{"formula": "(100)-oriented RuNi surface", "sg": "C2/m", "case": "8.3 Å film", "xc": "DFT-PBE", "remark": "doubtful: it includes the strain energy of another functional's geometry", "surface energy [J/m²]": 2.43}
{"formula": "(0001)-oriented Cu₃Sn surface", "sg": "P6₃/mmc", "case": "10.8 Å film", "xc": "PBEsol+D3", "calculated band gap [eV]": 0.00, "observed": "bulk Cu3Sn (Cmcm): band gap = 0 eV (metallic, no gap)"}
{"formula": "InAlO₃", "sg": "R3c", "xc": "DFT-PBEsol", "volume [Å³ per atom]": 10.2}
{"formula": "WTi4C5", "sg": "R-3m", "case": "S substituting for C (site 2 of 3), 20% S", "xc": "DFT (r2SCAN)", "density of states within about 0.4 eV of the Fermi level [states/eV per atom]": 0.453}
{"formula": "γ-trisilicon tetranitride", "sg": "Fd3̄m", "case": "In(Si) (6-fold site), 1 in 12", "xc": "AM05", "remark": "doubtful: it includes the strain energy of another functional's geometry", "substitution energy [eV]": 6.75}
{"formula": "α-quartz SiO2", "sg": "P3221", "case": "(0001) surface, 7.3 Å film", "xc": "PBE+D3(BJ)", "remark": "doubtful: it includes the strain energy of another functional's geometry", "surface energy [J/m²]": 2.42, "observed": "SiO2 (quartz, P3121): mean surface energy = 0.78 J/m² (powder)"}
{"formula": "Li3N", "sg": "P6/mmm", "case": "(10-10) surface, 12.5 Å film", "xc": "DFT-PBEsol", "ionization potential [eV]": 2.82}
{"formula": "V₂Fe₂BiAs", "sg": "P4̄m2", "xc": "SevenNet-l3i5 (machine-learned potential)", "volume [Å³ per atom]": 15.8}
{"formula": "CuGaTe₂ (copper gallium ditelluride)", "sg": "R3̄m", "case": "(112̄0) facet, 4.0 Å film", "xc": "DFT-PBEsol", "ionization potential [eV]": 4.87}
{"formula": "GaTe (gallium(II) telluride)", "sg": "R3m", "case": "two-dimensional crystal, 3 layers", "xc": "r2SCAN+D3(BJ)", "remark": "doubtful", "ionization potential [eV]": 4.92, "observed": "GaTe (C2/m): ionisation energy = 4.95 eV"}
{"formula": "HInO2", "sg": "Pmn21", "case": "(100) surface, 10.0 Å film", "xc": "PBE+D4", "remark": "doubtful: it includes the strain energy of another functional's geometry", "surface energy [J/m²]": 1.34}
{"formula": "ordered In₀.₈Al₀.₂P", "sg": "R3m", "xc": "DFT-PBEsol", "transverse speed of sound in a polycrystal [km/s]": 2.802, "elastic Debye temperature [K]": 321.0}